Computed values

| Crystal | Symmetry | Case | Method | Remark | Computed band gap [eV] | observed |
|---|---|---|---|---|---|---|
| CdHfF<sub>6</sub>(001) | Fm-3m | 12.6 Å thick film | HSE06 | - | 7.37 | - |
| CsVN<sub>2</sub> | I4<sub>1</sub>/amd | - | HSE06 | - | 1.27 | - |
| half-Heusler ZrPdGe | F-43m | - | HSE06 | - | 0.88 | - |
| 9R lithium | - | - | HSE06 | - | 0.00 | band gap 0 eV (a metal, no gap) |
| CoSe<sub>2</sub> (cobalt diselenide) | Fd-3m | (001)-oriented surface, 11.9 Å thick film | HSE06 | - | 0.00 | bulk CoSe2 (Pa-3): band gap 0 eV (a metal, no gap) |
| Zn<sub>2</sub>NH | Fddd | - | HSE06 | - | 1.81 | - |
| Au<sub>5</sub>Zn<sub>2</sub>Al<sub>2</sub> | C2/m | - | HSE06 | - | 0.00 | - |
| V<sub>2</sub>IrTe<sub>6</sub> | C2/m | - | PBEsol+DMFT | - | 0.00 | - |
| SrMgAl4 | P6/mmm | (10-10) surface, 12.0 Å film | HSE06 | - | 0.00 | - |
| SrScP(100) | P4/nmm | 10.4 Å thick film | r2SCAN | - | 0.00 | - |
| ScHfIr<sub>2</sub> | - | slab cut parallel to the (100) plane, thickness ≈ 9 Å, indexed as {110} in the underlying cubic cell, Cu substituted for the outermost Ir | HSE06 | - | 0.00 | - |
| TlHBr2 | - | (100) film, about 7 Å thick (on the ordered crystal's own axes) | HSE06 | - | 3.60 | - |
| RhNi3Al4 | P4/mmm | (110) surface, 4.1 Å film | PBEsol | - | 0.00 | - |
| K2BaCd2Te4 | C2/m | (010) surface, 6.9 Å film | HSE06 | - | 0.62 | - |
| Ir<sub>2</sub>In<sub>5</sub>(001) | C2/c | 7.6 Å thick film | HSE06 | - | 0.00 | - |
| MgBeSnPbAs<sub>4</sub> | I-4 | - | PBEsol+SOC | doubtful: the gap is so narrow that the bands may be crossed or inverted | 0.08 | - |
| Ir<sub>3</sub>Co | P-6m2 | - | HSE06 | - | 0.00 | - |
| Sr6MgAg | I4/mmm | (100) surface, 5.7 Å film | PBEsol | - | 0.00 | - |
| BeZnS<sub>2</sub>(010) | Pmc2<sub>1</sub> | 18.8 Å thick film | HSE06 | - | 4.26 | - |
| MnCo<sub>5</sub>Zn<sub>2</sub>(100) | I4/mmm | 6.0 Å thick film | HSE06 | - | 0.00 | - |
| HfO<sub>2</sub> (hafnium oxide) | Pmn2<sub>1</sub> | (100)-oriented surface, 8.5 Å thick film | r2SCAN | - | 3.54 | bulk HfO2 (monoclinic, P21/c): band gap 6.0 eV (approximate) |
| Ga<sub>5</sub>AlN<sub>3</sub>Sb<sub>3</sub>(010) | Cm | 5.6 Å thick film | r²SCAN+D3(BJ)+SOC | - | 0.90 | - |
| BaMoFeP<sub>2</sub>(100) | I-4m2 | 7.7 Å thick film | PBEsol+DMFT | - | 0.00 | - |
| BaNiGe<sub>2</sub>(11-20) | R-3m | 6.1 Å thick film | HSEsol+SOC | - | 0.00 | - |
| MnAu<sub>4</sub>Ag(101) | P4/mmm | 9.4 Å thick film | BEEF-vdW | not the ground state | 0.00 | - |
| HfWO<sub>4</sub> | - | slab cut parallel to the (100) plane, ~10 Å slab cut parallel to the {110} planes of the tetragonal parent structure | r2SCAN | - | 0.00 | - |
| ZrPt<sub>6</sub>Zn<sub>5</sub>(010) | Cmmm | 6.0 Å thick film | PBEsol | - | 0.00 | - |
| MgCd3Te3Se | R3m | - | r2SCAN | - | 1.46 | - |
| ZrRuPdGa | I-4m2 | (100) surface, 6.3 Å film | HSEsol | - | 0.00 | - |
| Zr<sub>6</sub>Ga<sub>2</sub>Al(10-10) | P-62m | 19.5 Å thick film | PBEsol | - | 0.00 | - |
| Sr2PdAg | P21/m | (010) surface, 9.2 Å film | HISS | - | 0.00 | - |
| Ti<sub>3</sub>Sb(111) | Pm-3m | 7.1 Å thick film | PBEsol | - | 0.00 | bulk Ti3Sb (A15, Pm-3n): band gap 0 eV (a metal, no gap) |